{"formula": "Cd2AsCl", "sg": "No. 156", "case": "(11-20) surface, 6.7 Å film", "xc": "PBEsol+D3(BJ)", "E_vac − E_CBM [eV]": 4.25}
{"formula": "K4NaCl5", "sg": "No. 166", "case": "(11-20) surface, 4.4 Å film", "xc": "DFT-PBE", "surface formation energy [J m-2]": 0.21}
{"formula": "NaPt3B", "sg": "No. 191", "case": "neutral Na vacancy (14-fold site), 30-atom cell", "xc": "AM05", "DOS within ~0.4 eV of E_F [states/eV per atom]": 0.301}
{"formula": "Ga5AlP4As2", "sg": "No. 156", "case": "neutral As on the Ga site (site 1 of 5), 36-atom cell", "xc": "DFT-PBE", "average outward breathing displacement of the defect's nearest neighbours [Å]": 0.101, "maximum host-atom displacement [Å]": 0.127}
{"formula": "MoWSi4", "sg": "No. 65", "xc": "SCAN", "remark": "doubtful: it includes the strain energy of another functional's geometry", "E_mix (ref. WSi2 and MoSi2, both I4/mmm) [meV per atom]": -2.265}
{"formula": "SrH2", "sg": "Fm-3m", "xc": "DFT-r2SCAN", "V/N [Å³/atom]": 16.8, "experimental value": "SrH2 (Pnma): volume 14.93 Å³/atom (293 K, diffraction)"}
{"formula": "dimanganese antimonide", "sg": "No. 129", "case": "(100) surface, 9.7 Å film", "xc": "DFT-PBEsol", "remark": "not the ground state", "magnetic moment per atom [μB/atom]": 1.99}
{"formula": "fluorite-type cobalt disilicide", "sg": "No. 225", "case": "(111) surface, 18.4 Å film", "xc": "WC", "DOS within ~0.2 eV of E_F [states/eV per atom]": 0.471}
{"formula": "FePt2Ni", "sg": "No. 123", "case": "neutral Pt on the Fe site, 32-atom cell, from the pure elements", "xc": "DFT-r2SCAN", "remark": "doubtful: it includes the strain energy of another functional's geometry", "defect formation enthalpy ΔH_f [eV]": 1.09}
{"formula": "magnesium phosphide", "sg": "No. 164", "case": "(11-20) surface, 8.3 Å film", "xc": "PBEsol+D3", "remark": "doubtful: it includes the strain energy of another functional's geometry", "surface formation energy [J m-2]": 1.22}
{"formula": "MnP-type nickel monosilicide", "case": "(001) surface, 5.6 Å film", "xc": "DFT-r2SCAN", "DOS within ~0.2 eV of E_F [states/eV per atom]": 0.639}
{"formula": "Cs2MoTlF6", "sg": "Fm-3m", "case": "(110) surface, 13.5 Å film", "xc": "DFT (LDA)", "remark": "doubtful: it includes the strain energy of another functional's geometry", "surface formation energy [J m-2]": 0.33}